the study of adsorption in HSE06 (starting from r²SCAN's structures) run on AuScO2 (space group P63/mmc), (10-10) surface finished: adsorption energy of H2O by HSE06 = -0.70 eV
r²SCAN+rVV10 run on monoclinic In4(P2S6)3 (space group P21/c) finished: volume = 22 Å³/atom; vs experiment: volume = 22.39 Å³/atom (diffraction)
r2SCAN meta-GGA run on rhombohedral CaNiPd3O8 (space group R-3m), neutral vacant O site (Va(O)) finished: change of the net moment by a vacancy = 0.00 μB
r²SCAN+rVV10 run on hexagonal Sc3TaN4 (space group P63/mmc) finished: volume = 11 Å³/atom
r²SCAN+rVV10 run on rhombohedral Zr2Be17 (space group R-3m), (01-12) facet finished: surface energy = 3.0 J/m2
r2SCAN meta-GGA run on cubic Mn3Ni12Sb (space group Im-3m), (1 1 1) facet finished: surface energy = 1.9 J/m2
r²SCANh run on tetragonal dizinc titanate (space group P4322) finished: calculated least direct gap = 3.79 eV, density = 5.38 g/cm³, energy above competing phases = 9 meV/atom; vs experiment: Zn2TiO4 (cubic inverse spinel, Fd-3m): optical gap = 3.56 eV (direct Tauc plot, phase assigned within multiphase powder, diffuse reflectance Tauc plot); Zn2TiO4 (spinel, Fd-3m): density = 5.12 g/cm³
r2SCAN meta-GGA run on cubic AuHg (space group Pm-3m) finished: net moment = 0.0 μB/atom
r2SCAN meta-GGA run on monoclinic CaCuAs2O7 (space group P21/c) finished: shear modulus = 40 GPa, Young's modulus = 104 GPa
r2SCAN meta-GGA run on orthorhombic Mg2ScO3 (space group Immm) finished: density = 3.89 g/cm³, energy above competing phases = 222 meV/atom, cohesive energy = 5.53 eV/atom, states at Fermi level = 0.18 per eV per atom
r²SCAN, against HSE06's band edges run on monoclinic Mg2ZnS3 (space group Cc), Ag substitutional on Zn (Ag(Zn)) finished: defect's acceptor level, above the valence-band top = 1.59 eV
r²SCAN+rVV10 run on rhombohedral Ba2NiZn (space group R3m) finished: energy of formation = -0.1 eV/atom